{"compound": "BGe11N16", "space_group": "No. 1", "method": "HISS", "remark": "doubtful: a hybrid seldom loses a moment, so this one has probably kept a false state from its start", "calculated widest gap near the Fermi level [eV]": 3.639, "calculated gap between filled and empty levels [eV]": 0.000, "largest spin moment on one atom [μB]": 0.253}
{"compound": "K4ZnAsP", "space_group": "No. 160", "method": "HSE06@PBE", "calculated widest gap near the Fermi level [eV]": 1.500, "calculated gap between filled and empty levels [eV]": 1.500}
{"compound": "Ba2CdPoO6", "space_group": "No. 225", "method": "hybrid DFT (HSE06)", "calculated widest gap near the Fermi level [eV]": 1.520, "calculated gap between filled and empty levels [eV]": 1.106}
{"compound": "ZnAl2Te4", "space_group": "No. 111", "system": "cadmium replacing zinc (Cd_Zn), substituted fraction x = 1/4", "method": "HISS", "calculated widest gap near the Fermi level [eV]": 2.587, "calculated gap between filled and empty levels [eV]": 2.587}
{"compound": "wolframite-type ScNbO4", "space_group": "P2/c", "system": "Ni substituting for Sc, 1 in 4", "method": "r2SCAN0", "remark": "doubtful: the run may have ended in a false, metastable or unconverged electronic or spin state", "calculated widest gap near the Fermi level [eV]": 3.887, "calculated gap between filled and empty levels [eV]": 0.000, "net spin moment of the cell [μB]": 1, "largest spin moment on one atom [μB]": 1.454, "lab value": "undoped ScNbO4 (monoclinic wolframite-type, P2/c): band gap 4.8 eV (powder, UV-vis diffuse reflectance)"}
{"compound": "beta-RbCO2", "method": "HSE12s", "calculated widest gap near the Fermi level [eV]": 5.031, "calculated gap between filled and empty levels [eV]": 5.031}
{"compound": "In6Te2Se3S", "space_group": "P3m1", "method": "SCAN", "calculated widest gap near the Fermi level [eV]": 0.504, "calculated gap between filled and empty levels [eV]": 0.504}
{"compound": "AlB3N4", "space_group": "P-43m", "system": "Ga substituting for B, 1 in 12", "method": "rVV10", "calculated widest gap near the Fermi level [eV]": 3.685, "calculated gap between filled and empty levels [eV]": 3.685}
{"compound": "ordered AlP0.6Sb0.4", "space_group": "No. 44", "method": "DFT (r2SCAN)", "calculated widest gap near the Fermi level [eV]": 1.054, "calculated gap between filled and empty levels [eV]": 1.054}
{"compound": "ordered AgAlS0.5Se1.5", "space_group": "No. 5", "system": "tellurium replacing sulfur (Te_S), substituted fraction x = 1/4", "method": "SCAN+rVV10", "calculated widest gap near the Fermi level [eV]": 1.665, "calculated gap between filled and empty levels [eV]": 1.665}
{"compound": "GaAl5P4As2", "space_group": "No. 8", "method": "mBJ", "calculated widest gap near the Fermi level [eV]": 2.297, "calculated gap between filled and empty levels [eV]": 2.297}
{"compound": "SrYAgSe3", "space_group": "No. 63", "method": "hybrid DFT (HSE06)", "calculated widest gap near the Fermi level [eV]": 2.214, "calculated gap between filled and empty levels [eV]": 2.214}
{"compound": "Al7P2As5", "space_group": "No. 119", "method": "hybrid DFT (HSE06)", "calculated widest gap near the Fermi level [eV]": 2.082, "calculated gap between filled and empty levels [eV]": 2.082}
{"compound": "LiNbO3-type MgTiO3", "space_group": "R3c", "system": "Zn substituting for Mg, 1 in 8", "method": "hybrid DFT (HSE06)", "calculated widest gap near the Fermi level [eV]": 5.051, "calculated gap between filled and empty levels [eV]": 5.051, "lab value": "undoped MgTiO3 (geikielite, R-3): band gap 3.7 eV"}
{"compound": "stannite Cu2HgSnSe4", "space_group": "I-42m", "system": "Al substituting for Sn, 1 in 4", "method": "hybrid DFT (HSE06)", "calculated widest gap near the Fermi level [eV]": 0.515, "calculated gap between filled and empty levels [eV]": 0.000, "lab value": "undoped Cu2HgSnSe4 (tetragonal, I-42m): band gap 0.17 eV"}
{"compound": "Ca2GeO4", "space_group": "No. 70", "method": "hybrid DFT (HSE06)", "calculated widest gap near the Fermi level [eV]": 5.409, "calculated gap between filled and empty levels [eV]": 5.409}
{"compound": "stillwellite-type LaBSiO5", "space_group": "No. 144", "system": "neutral oxygen vacancy (V_O) (site 1 of 5), supercell of 24 atoms", "method": "hybrid DFT (HSE06)", "calculated widest gap near the Fermi level [eV]": 5.311, "calculated gap between filled and empty levels [eV]": 5.311}
{"compound": "MgZn2Te3", "space_group": "Cc", "system": "Br substituting for Te (site 3 of 3), 1 in 18", "method": "hybrid DFT (HSE06)", "calculated widest gap near the Fermi level [eV]": 2.229, "calculated gap between filled and empty levels [eV]": 0.000}
{"compound": "ordered Mg0.25Zn0.75Se", "space_group": "No. 121", "method": "hybrid DFT (HSE06)", "calculated widest gap near the Fermi level [eV]": 2.620, "calculated gap between filled and empty levels [eV]": 2.620}
{"compound": "CdZn3S3Te", "space_group": "R3m", "system": "neutral Cd-on-Zn antisite, 32-atom cell", "method": "GW (G0W0@r2SCAN)", "calculated widest gap near the Fermi level [eV]": 1.867, "calculated gap between filled and empty levels [eV]": 1.867}
{"compound": "Al7P5As2", "space_group": "No. 160", "method": "hybrid DFT (HSE06)", "calculated widest gap near the Fermi level [eV]": 1.907, "calculated gap between filled and empty levels [eV]": 1.907}
{"compound": "CsScS2", "space_group": "No. 160", "system": "neutral sulfur vacancy (V_S) (site 2 of 2), supercell of 28 atoms", "method": "mTASK", "calculated widest gap near the Fermi level [eV]": 2.103, "calculated gap between filled and empty levels [eV]": 0.000}
{"compound": "In2Ga2S3Se", "system": "Ge substituting for Ga (next to 1 In and 3 S) in a sheet, 12.5% Ge", "method": "DFT (LDA)", "calculated widest gap near the Fermi level [eV]": 1.065, "calculated gap between filled and empty levels [eV]": 0.000}
{"compound": "MgZn6O7", "space_group": "No. 119", "system": "iron replacing zinc (Fe_Zn) (site 3 of 3), 16.7% Fe doping", "method": "hybrid DFT (HSE06)", "remark": "doubtful: the moment doesn't fit the electron count, so bands are partly filled on this k-mesh", "calculated widest gap near the Fermi level [eV]": 0.426, "calculated gap between filled and empty levels [eV]": 0.000, "net spin moment of the cell [μB]": 4.169, "largest spin moment on one atom [μB]": 3.783}